{"compound": "KGdS2", "space_group": "R-3m, rhombohedral", "method": "PBE", "volume [Å³/atom]": 26.8, "experimental value": "volume 26.29 Å³/atom (293 K, diffraction)"}
{"compound": "TlAuSe", "space_group": "Pmma", "method": "PBEsol", "volume [Å³/atom]": 28.5}